fergusonite LuNbO4 (C2/c) was studied in GGA-PBEsol, where its calculated E_gap equals 3.52 eV.

Within GGA-PBEsol, MnFe4Co4Ni (P4mm) (-1.5% uniaxial strain along [110]) is found to have an a-axis length of 2.433 Å, a unit-cell parameter c of 17.41 Å, a crystal density of 9.231 g/cm³, an avg. NN distance r_NN of 2.413 Å, a shortest bond length from Ni to its first coordination sphere of 2.433 Å and a longest Ni bond length in the first coordination shell of 2.507 Å.

CrRuIr2 (P4/mmm) was studied in r²SCAN (remark: doubtful), where its crystal density equals 16.21 g/cm³, its avg. NN distance r_NN equals 2.687 Å, its a-axis length equals 3.813 Å, its unit-cell parameter c equals 3.787 Å and its mean distance d_avg of the 12 nearest atoms from the Cr site equals 2.690 Å.

Within GGA-PBEsol, PbH4O2Br2 (C2/m) is found to have a reciprocal of the direction-averaged inverse hole effective mass of 1.355 m_0.

CrPtPd6 (P4/mmm) was studied in HSE, where its calculated E_gap equals 0.00 eV.

Be3Hg5S7Se (P3m1) was studied in PET-OMat-S (machine-learned potential), where its mean atomic volume equals 22.3 Å3/atom.

Sr4As2ClBr (P-1) was studied in HSE, where its ΔE relative to the P2/m ordered structure (46% unlike pairs) equals 36.23 meV per atom.

Within GGA-PBEsol, CoNi2Si2 (I4/mmm) is found to have a mean atomic volume of 11.8 Å3/atom.

When unstrained SiC (6H, P63mc) is measured, the hole mass is 1 m_e (single overall value). Within GFN1-xTB (tight binding), 87R-SiC (+2.4% biaxial strain parallel to (0001)) (remark: doubtful: the result may have an error that comes from the set-up or the analysis) is found to have a reciprocal of the direction-averaged inverse hole effective mass of 0.895 m_0.

Fe3Pd (Immm) was studied in GGA-PBEsol, where its total magnetic moment per atom equals 2.10 μB per atom.

Within PET-OMat-S (machine-learned potential), YScSi (I4/mmm) is found to have a lowest ω_opt(Γ) (< 0 if imaginary) of 112.2 cm^-1.

When Si (Fd-3m) is measured, the highest zone-centre phonon is 523 cm⁻¹ (298 K, Raman scattering). Si (C2/m) was studied in Tersoff (force field) (remark: without LO-TO splitting), where its highest phonon wavenumber at q = 0 (without LO–TO splitting) equals 552 cm^-1.

Within r²SCAN, ZrPdGe (Pnma) is found to have a compression modulus of 160 GPa.

Within GGA-PBEsol, Zn3SeTe2 (C222) (+1.5% biaxial strain parallel to (001)) is found to have an effective mass of electrons of 0.06 m_0.

CuNbO3 (R-3) was studied in PET-OMat-S (machine-learned potential), where its C11 equals 105.4 GPa, its C12 equals 70.40 GPa, its C13 equals 29.28 GPa, its C33 equals 93.53 GPa and its C44 equals -17.01 GPa.

Nb3SeS (Cmcm) was studied in r²SCAN (remark: doubtful: it includes the strain energy of another functional's geometry), where its formation energy from the elements equals -0.76 eV per atom.

Within HSE12s+SOC, CoAu3Ta4 (P-3m1) is found to have a near-Fermi-level density of states (DOS, window half-width ≈ 0.2 eV) of 0.457 states/eV per atom.

Experiment gives unstrained La2Zr2O7 (Fd-3m) a volume of 14.26 Å³/atom (diffraction). La2Zr2O7 (C2/m) (+3% biaxial strain in the (001) plane) was studied in SevenNet-l3i5 (machine-learned potential), where its mean atomic volume equals 19.0 Å3/atom.

Within r2SCAN+D4, Mg4ZnSeTe4 (Cm) (ε_biax = +2.25% in the (001) plane, all other strains zero) is found to have a calculated minimum direct band gap of 2.415 eV.

Hf4Se7Te (P3m1) (-3% biaxial strain parallel to (0001)) was studied in r2SCAN+D3(BJ), where its near-Fermi-level density of states (DOS, window half-width ≈ 0.4 eV) equals 0.150 states/eV per atom, its total energy per atom referenced to zero strain equals 21.39 meV per atom and its mean in-plane normal stress in the tension-positive convention equals -4.440 GPa.

Within r²SCAN, Ga4AlP2As3 (Imm2) (-2.4% biaxial strain parallel to (010)) is found to have a calculated E_gap of 1.21 eV.

Within r2SCAN+rVV10, Y4RuNi3 (I4/mmm) is found to have a near-Fermi-level density of states (DOS, window half-width ≈ 0.4 eV) of 0.594 states/eV per atom.

Experiment gives CS14 (R-3m) at ambient pressure a volume of 25.30 Å³/atom (diffraction). Within HSE06+D3, CS14 (R-3m) (at a pressure of 1 GPa) is found to have a mean atomic volume of 24.9 Å3/atom.

ScCo2NbO6 (R3) was studied in PBE+U, where its calculated E_CBM − E_VBM over the mesh k-points only (may exceed the true E_g, taken as 0 if below 0.1 eV) equals 2.34 eV.